Computed values

* orthorhombic IrZrP (Pnma): r²SCAN mean atomic volume 15.4 Å³/atom
* monoclinic Sc6PtSe3S2 (C2/m): r²SCAN mean atomic volume 19.6 Å³/atom
* hexagonal Mg6Ac2Si3 (P-62m): r²SCAN mean atomic volume 24.2 Å³/atom
* monoclinic Bi (C2/m): r2SCAN+rVV10 mean atomic volume 33.1 Å³/atom [expt.: Bi (R-3m): volume 34.99 Å³/atom (4 K, diffraction)]
* monoclinic Zn4Cu2Pd3 (C2/m): r²SCAN mean atomic volume 13.5 Å³/atom
* tetragonal Pd5Mg2Y (I4/mmm): r²SCAN mean atomic volume 16.4 Å³/atom
* C10H24Mn2O14 (P-1): r2SCAN+rVV10 mean atomic volume 8.6 Å³/atom
* Mg5Pd (P-62m): r²SCAN mean atomic volume 19.4 Å³/atom
* HfMn5 (F-43m): r²SCAN mean atomic volume 14.4 Å³/atom
* ScFeRh14 (P4/mmm): r²SCAN mean atomic volume 13.9 Å³/atom
* BaGeN (C2/m): r²SCAN mean atomic volume 23.3 Å³/atom
* monoclinic Ti2CrSe6 (C2/m): r2SCAN+rVV10 mean atomic volume 22.0 Å³/atom
* monoclinic SnAg5 (C2/m): r²SCAN mean atomic volume 18.2 Å³/atom
* Sr2AlSi3 (Imm2): r²SCAN mean atomic volume 23.4 Å³/atom
* cubic AlVTa6 (Pm-3): r²SCAN mean atomic volume 17.3 Å³/atom
* triclinic Ta8Sr20O39 (P1): r²SCAN mean atomic volume 15.0 Å³/atom
* tetragonal PdNaH2 (P4/mmm): r²SCAN mean atomic volume 10.8 Å³/atom
* orthorhombic Ga2CoMg6 (Imm2): r²SCAN mean atomic volume 18.6 Å³/atom
* C17H16N2 (P-1): r2SCAN+rVV10 mean atomic volume 9.1 Å³/atom
* hexagonal Mo15Se19 (P63/m): r²SCAN mean atomic volume 23.3 Å³/atom [expt.: Mo15Se19 (R-3c): volume 22.53 Å³/atom (diffraction)]
* cubic Rh7Y4Si6 (Im-3m): r²SCAN mean atomic volume 16.6 Å³/atom
* monoclinic Pt4Pd3W2 (C2/m): r²SCAN mean atomic volume 15.0 Å³/atom
* orthorhombic PtV3C (Imma): r²SCAN mean atomic volume 12.4 Å³/atom
* Li3CuNp2Se6 (C2/m): r²SCAN mean atomic volume 22.2 Å³/atom